Simulation summary

HISS gives BaHfAs2 in #12 a theoretical band gap of 0.00 eV.
r²SCAN gives Ti5MoZn4(110) in #123 (d_slab = 8.9 Å) a theoretical band gap of 0.00 eV.
HISS gives ordered Cd0.8Hg0.2Se0.2Te0.8(010) in #8 (d_slab = 9.1 Å) a theoretical band gap of 2.18 eV.
LDA predicts that SnGe4Si(100) in #119 (8.2 Å slab, dangling bonds saturated with H) has a theoretical band gap of 0.64 eV.
HISS gives a thin film exposing the (110) face of ScAuAg (thickness ≈ 7 Å) a theoretical band gap of 0.00 eV.
HISS gives FeSc2Ge2 in #71 a theoretical band gap of 0.00 eV.
r²SCAN predicts that ordered Sc4CNSe0.5S1.5 in #12 has a theoretical band gap of 0.00 eV.
GGA-PBEsol predicts that the (001) surface of Ti3Nb2 in I4/mmm (7.3 Å film) has a theoretical band gap of 0.00 eV.
GW (G₀W₀@r2SCAN) predicts that a 2D sheet of AgInP2Se6 in #163 (1-layer) has a theoretical band gap of 2.57 eV.
MS1 predicts that BaSi2 in C2/m has a theoretical band gap of 0.00 eV. Experimentally, BaSi2 (Pnma) has a band gap of 1.24 eV (diffuse reflectance).
GGA-PBEsol predicts that Nb2W8Mo(001) in #12 (d_slab = 20.5 Å) has a theoretical band gap of 0.00 eV.
GGA-PBEsol gives CdTe in #87 a theoretical band gap of 0.76 eV. When CdTe (F-43m) is measured, the band gap is 1.5 eV (bulk).
MS-PBEl gives a (110) film of TaAuAg (about 8 Å thick) a theoretical band gap of 0.00 eV.
GW (G₀W₀@r2SCAN) predicts that CaGe2O5 in P-1 has a theoretical band gap of 5.17 eV.
WC predicts that Sc4Zr5(100) in #139 (d_slab = 9.5 Å) has a theoretical band gap of 0.00 eV.
HSE predicts that Ca2Ti2SnO8(100) in #12 (d_slab = 10.4 Å) has a theoretical band gap of 4.05 eV.
GGA-PBEsol predicts that ordered Ga0.5Al0.5P0.5As0.5(11-20) in #156 (d_slab = 3.9 Å) has a theoretical band gap of 1.93 eV.
r²SCAN gives a 2D sheet of ordered Sn0.5Ge0.5S0.5Te0.5 in #6 (number of layers: 2) a theoretical band gap of 0.33 eV.
HSE03 predicts that La2AsTe(110) in #123 (d_slab = 9.4 Å) has a theoretical band gap of 0.00 eV.
SOGGA predicts that a 2D sheet of UO2F2 in #166 (number of layers: 4) has a theoretical band gap of 2.31 eV.
HISS predicts that the (100) surface of Ti4NbGe3 in I4/mcm (10.0 Å film) has a theoretical band gap of 0.00 eV.
r²SCAN predicts that PbMn2O6(11-20) in #162 (d_slab = 7.4 Å) (remark: not the ground state) has a theoretical band gap of 0.00 eV.
HSE12 gives PtAgBi2(10-10) in #164 (d_slab = 11.5 Å) a theoretical band gap of 0.00 eV.
HSE predicts that a (101) film of TaRu5Si4 (about 9 Å thick (on the ordered crystal's own axes), with Ir for the outermost Ru) has a theoretical band gap of 0.00 eV.
r²SCAN predicts that a (0001) film of Sc6Sn2O (about 10 Å thick (on the ordered crystal's own axes), with Al for the outermost Sc) has a theoretical band gap of 0.00 eV.
evGW0@r2SCAN predicts that ordered Mg0.25Hg0.25Zn0.5Te0.25Se0.75 in #8 has a theoretical band gap of 1.95 eV.
MS0 gives the (11-20) surface of K2Na2HgAs2 in R-3m (10.6 Å film) a theoretical band gap of 0.98 eV.
HSE gives the (11-20) surface of Ti2In2N in R-3m (9.4 Å film) a theoretical band gap of 0.00 eV.
GGA-PBEsol predicts that InSnSe3 in #2 has a theoretical band gap of 0.00 eV.
HSE gives a thin film exposing the (10-10) face of CoAuSn4 (approx. thickness: 8 Å, orientation: {211} (parent cubic basis), substitution: In for outermost Sn) a theoretical band gap of 0.00 eV.
GGA-PBEsol gives Nb2RuTe4(110) in #12 (d_slab = 3.5 Å) a theoretical band gap of 0.00 eV.
HSE gives the (10-10) surface of Sc2Ir3Zn in P-3m1 (11.5 Å film) a theoretical band gap of 0.00 eV.